Simulation summary

Crystal, Space group, Case, Functional, Remark, Result, lab value
Mn2Fe2Co, Cm, "(010) surface, 4.8 Å film", r2SCAN meta-GGA, doubtful, work function 4.04 eV, -
Sr₂HfZrO₆, P4/mcc, -, PBEsol+U, -, atomic volume 13.6 A^3/atom, -
theta-Al2Cu, I4/mcm, -, r2SCAN+D3(BJ), -, electronic density of states near the Fermi level (within about 0.2 eV) 0.317 states/eV per atom, -
AgInTe₂ (silver indium ditelluride), R3̄m, "Mg_In center, 1 in 7", r2SCAN meta-GGA, -, electronic density of states near the Fermi level (within about 0.4 eV) 0.453 states/eV per atom, -
Mo3Co3Sn2Si2, Pm, -, PET-OMat-S (machine-learned potential), -, bulk elastic modulus 153 GPa, -
Zr₂V₃Fe, R3̄m, -, DFT (PBEsol), -, electronic density of states near the Fermi level (within about 0.4 eV) 0.992 states/eV per atom, -
Ge₅SiN₈, I4̄, -, r2SCAN meta-GGA, -, length of lattice vector a 6.768 Å; lattice parameter c 6.716 Å, -
InGa₂As₃(010) slab, Cmc2₁, 7.1 Å film, DFT (PBE), -, calculated E_g (direct) 1.089 eV, -
CaCl2, R-3m, "sheet, 1 layer", DFT-LDA, doubtful: it includes the strain energy of another functional's geometry, ΔH_f -2.69 eV atom⁻¹, -
Ba₂PCl(112̄0) slab, R3̄m, 6.9 Å film, DFT (PBEsol), -, calculated E_g (direct) 0.584 eV, -
WSeTe, P-3m1, "sheet, 2 layers", HSE06@PBE, -, calculated E_g (direct) 1.799 eV, -
orthorhombic ZnGeN2, Pna21, "(100) surface, 5.5 Å film", DFT (PBE), -, surface energy per unit area 1.34 J/m², -
delafossite PdCoO2, R-3m, "(11-20) surface, 5.6 Å film", MACE-MPA-0 (machine-learned potential), -, surface energy per unit area 0.87 J/m², -
InGa₂P₂Sb(112̄0) slab, P3m1, 4.1 Å film, DFT (PBEsol), -, electron affinity χ 3.78 eV, -
AsNbO₄, Pmn2₁, -, PBE+D3(BJ), -, ΔH_f -1.94 eV atom⁻¹, -
cubic dititanium carbide, -, -, DFT (PBE), -, atomic volume 13.4 A^3/atom, -
aurostibite (gold diantimonide), -, "Sn_Sb center, 12.5% Sn", DFT (PBEsol), -, length of lattice vector a 6.660 Å; average of the 4 shortest interatomic distances from the doping site 2.789 Å; change in cell volume per atom -0.503 %, -
Zr₅Bi₃As, P6₃/mcm, "V_Zr⁰ center (8-fold site), 36-atom cell, from the pure elements", r2SCAN meta-GGA, doubtful: it includes the strain energy of another functional's geometry, energy of formation 0.69 eV, -
Ag2IBr, P4/nmm, "(100) surface, 6.4 Å film", DFT (PBE), -, E_vac − E_VBM 5.33 eV, -
PtNi₄Al₅(110) slab, P4/mmm, 8.2 Å film, DFT (PBE), -, work function 4.59 eV, -
Ga₂Al₂As₃P, Pm, "Si_As center (site 3 of 3), 8.33% Si", DFT (PBEsol), -, calculated maximum gap around the Fermi energy 0.673 eV; calculated highest occupied to lowest unoccupied eigenvalue gap 0.000 eV, -
Sn₂SSe(100) slab, Pmn2₁, 6.2 Å film, DFT (PBE), -, average distance from each atom to its closest neighbor 2.571 Å; slab thickness between the outermost nuclei 3.975 Å; shortest interatomic distance 2.418 Å, -
Ba₂SnO₄ (dibarium stannate), I4/mmm, "In_Sn center, 1 in 5", DFT (PBE), -, length of lattice vector a 4.244 Å; lattice parameter c 13.45 Å; average of the 6 shortest interatomic distances from the doping site 2.185 Å; change in cell volume per atom 0.996 %, -
In2Ga2P3As, R3m, "Cd substituting for In (next to 4 P), 1 in 8", PET-MAD-S 1.6 (machine-learned potential), -, substitution energy 0.71 eV, -
chalcopyrite CGSe(110) slab, -, 8.0 Å film, PET-MAD-S 1.6+D3(BJ) (machine-learned potential), -, surface energy per unit area 0.59 J/m², -
Co₂NiSi₆(101) slab, I4/mmm, 11.1 Å film, DFT (PBEsol), -, electronic density of states near the Fermi level (within about 0.2 eV) 0.383 states/eV per atom, -
orthorhombic Sb2Se3, Pnma, "sheet, 1 layer", r2SCAN+D4, -, E_vac − E_VBM 5.37 eV, "Sb2Se3 (orthorhombic, Pbnm setting, Pnma): ionisation energy 5.13 eV ((100) face, XPS valence band edge and secondary electron cut-off)"
Ti₂PtPdSi₂, Pmn2₁, -, PET-OMat-S (machine-learned potential), -, atomic volume 14.9 A^3/atom, -
Y₃InAl₄O₁₂, R3, -, DFT (PBEsol), -, density 5.090 g cm⁻³; average distance from each atom to its closest neighbor 1.989 Å; length of lattice vector a 5.302 Å; lattice parameter c 27.39 Å; mean bond length at the In site for 6-fold coordination 2.199 Å; mean bond length at the Y site for 6-fold coordination 2.255 Å, -
Hf₅Ga₃, P6₃/mcm, "Hf_Ga⁰ center, 32-atom cell", DFT (PBE), -, mean radial displacement of the defect's first coordination shell (positive outward) 0.015 Å; largest atomic shift in the host crystal 0.174 Å, -
ScInN2, P3m1, "(11-20) surface, 5.3 Å film", DFT (PBEsol), -, calculated E_g (direct) 1.180 eV, -
CuH, P63mc, "(10-10) surface, 12.2 Å film", HSE03, -, calculated band-gap energy 1.21 eV, -